According to DFT-r2SCAN, orthorhombic titanium beryllium silicide (TiBeSi) (Pnma, orthorhombic) has a formation energy from the elements of -0.59 eV atom⁻¹. According to r2SCAN+U, Ag2Cu9AuO6 (P-3m1) has a formation energy from the elements of -0.48 eV atom⁻¹. At the r2SCAN+rVV10 level, orthorhombic titanium tungsten oxide (TiWO4) (Cmcm, orthorhombic) shows a formation energy from the elements of -2.74 eV atom⁻¹. According to DFT (LDA), rhombohedral scandium zirconium nitride (Sc3Zr5N8) (R-3m, rhombohedral) has a formation energy from the elements of -2.22 eV atom⁻¹. At the r2SCAN+U level, hexagonal copper tantalum oxide (Cu3Ta7O19) (P63/mcm, hexagonal) shows a formation energy from the elements of -2.75 eV atom⁻¹. At the r2SCAN+D4 level, trigonal copper telluride (Cu2Te) (P-3m1, trigonal) shows a formation energy from the elements of 0.26 eV atom⁻¹. When Cu2Te (phase not stated) is measured, the formation enthalpy is -41.8 kJ/mol (298.15 K). At the DFT-r2SCAN level, rhombohedral magnesium molybdenum oxide (Mg2Mo3O8) (R3m, rhombohedral) shows a formation energy from the elements of -2.34 eV atom⁻¹. According to DFT-r2SCAN, hexagonal Ge4W3N9 (P-6m2, hexagonal) has a formation energy from the elements of -0.32 eV atom⁻¹. According to DFT-r2SCAN, orthorhombic aluminum oxide (Al2O3) (Cmc21, orthorhombic) has a formation energy from the elements of -3.21 eV atom⁻¹. Measurements on Al2O3 (R-3c) find a formation enthalpy of -1675 kJ/mol (298.15 K). At the r2SCANh level, TaBO4 (I41/amd) shows a formation energy from the elements of -2.95 eV atom⁻¹. According to DFT-r2SCAN, CsCuPTeSe2 (P21/c) has a formation energy from the elements of -0.55 eV atom⁻¹. At the DFT-r2SCAN level, tetragonal B2CS (I-42d, tetragonal) shows a formation energy from the elements of -0.23 eV atom⁻¹. According to DFT-r2SCAN, K6NaMg7H8F13 (P4mm) has a formation energy from the elements of -2.35 eV atom⁻¹. According to r2SCAN+U, orthorhombic magnesium nickel palladium oxide (MgNiPd2O6) (Cmmm, orthorhombic) has a formation energy from the elements of -1.19 eV atom⁻¹. At the r2SCAN+rVV10 level, Sr2ThSi2O8 (R-3m) shows a formation energy from the elements of -3.50 eV atom⁻¹. According to DFT-r2SCAN, orthorhombic silver scandium hafnium oxide (AgScHfO4) (Pnma, orthorhombic) has a formation energy from the elements of -2.96 eV atom⁻¹. According to DFT-r2SCAN, matlockite-type PbBrF has a formation energy from the elements of -1.86 eV atom⁻¹. According to DFT-r2SCAN, rhombohedral Ba3Sr3Au4Al4O10 (R3, rhombohedral) has a formation energy from the elements of -2.55 eV atom⁻¹. According to DFT-r2SCAN, ZrTiS3 (C2/m) has a formation energy from the elements of -1.75 eV atom⁻¹. At the r2SCAN+rVV10 level, CoScO3 (R3c) shows a formation energy from the elements of -2.56 eV atom⁻¹. At the r2SCAN+rVV10 level, SiTe2 (I-42d) shows a formation energy from the elements of -0.08 eV atom⁻¹. According to DFT-r2SCAN, cubic intermetallic ZrV (Pm-3m, cubic) has a formation energy from the elements of -0.09 eV atom⁻¹. At the DFT-PBEsol level, tetragonal intermetallic Ca4ZrIr (P4/nmm, tetragonal) shows a formation energy from the elements of -0.25 eV atom⁻¹. At the r2SCANh level, orthorhombic gallium selenide (Ga2Se5) (Pnnm, orthorhombic) shows a formation energy from the elements of -0.49 eV atom⁻¹.